Calculated properties

| Formula | Space group | Case | Functional | Mean atomic volume [Å3/atom] | experiment |
|---|---|---|---|---|---|
| scandium oxide | Pna21, No. 33 | - | rigid-ion Morse (force field) | 13 | Sc2O3 (Ia-3): volume = 11.92 Å³/atom (diffraction) |
| marcasite iron disulfide | Pnnm, No. 58 | - | r2SCAN | 13 | volume = 13.61 Å³/atom (diffraction) |
| HINi | P63/mmc, No. 194 | -0.75% uniaxial strain along [0001] | PET-OMAD-S (machine-learned potential) | 17 | - |
| CO4Si | F-43m, No. 216 | - | MACE-MPA-0 (machine-learned potential) | 13 | - |
| RbS2Y | R-3m, No. 166 | - | RPBE | 29 | volume = 26.95 Å³/atom (302 K, diffraction) |
| As3Ga6NP2 | P3m1, No. 156 | - | PBEsol | 20 | - |
| Co4Fe2MnNi5 | Pmmm, No. 47 | at 12 GPa | MEAM (force field) | 11 | - |
| ordered In0.5Al1.5O3 | R3, No. 146 | R3 order with 50% unlike pairs | MACE-MPA-0 (machine-learned potential) | 10 | - |
| Li2TaNbO6 | C2 | - | SevenNet-l3i5 (machine-learned potential) | 13 | - |
| NSc3Y | Pm-3m, No. 221 | - | PBE | 20 | - |
| HfO7Sr3Ti | I4mm, No. 107 | - | PBEsol | 14 | - |
| ordered GaSe0.5S0.5 | P63mc, No. 186 | - | BLYP+D3(BJ) | 23 | - |
| In2O | Pn-3m | - | LDA | 20 | - |
| MgZnO2 | Pm | - | rigid-ion Morse (force field) | 12 | - |
| AsNbPTa | Cm, No. 8 | +1.2% uniaxial strain along [010] | PBE | 17 | - |
| NiRu3 | P-6m2, No. 187 | - | PET-OMat-S (machine-learned potential) | 13 | - |